How well do first-principles methods describe CuAlO2 (R-3m)?

Volume: calculated: CHGNet 0.3.0 (machine-learned potential) 9.468 Å³/atom; SevenNet-0 (machine-learned potential) 9.322 Å³/atom; SevenNet-l3i5 (machine-learned potential) 9.775 Å³/atom; GAM 9.806 Å³/atom; LAK 9.493 Å³/atom; DFT-PBEsol 9.217 Å³/atom; WC 9.204 Å³/atom; MACE-MPA-0 (machine-learned potential) 9.725 Å³/atom; r2SCAN+D4 9.143 Å³/atom; PET-OMAD-S (machine-learned potential) 9.21 Å³/atom; DFT (r2SCAN) 9.227 Å³/atom; DFT-PBE 9.597 Å³/atom; AM05 9.268 Å³/atom | experiment: 10.04 Å³/atom (diffraction)
Lattice constant a: calculated: DFT-PBEsol 2.807 Å; DFT (r2SCAN) 2.803 Å | experiment: 2.854 Å (delafossite, single crystal, hexagonal setting, single-crystal X-ray diffraction); 2.858 Å (delafossite); 2.87 Å (CsCl2I type)